| crystal | space group | method | result | lab value |
|---|---|---|---|---|
| brucite Mg(OH)2 | P-3m1 | BEEF-vdW, with its ensemble's spread | ΔE$_f$ -1.7 eV/atom | formation enthalpy = -924.3 kJ/mol, or -1.916 eV per atom (at 298 K) |
| scheelite-type PbWO4 | I41/a | RPBE | K$_0$ 55 GPa | bulk modulus = 66 GPa (powder, equation of state fitted to measured pressure-volume data) |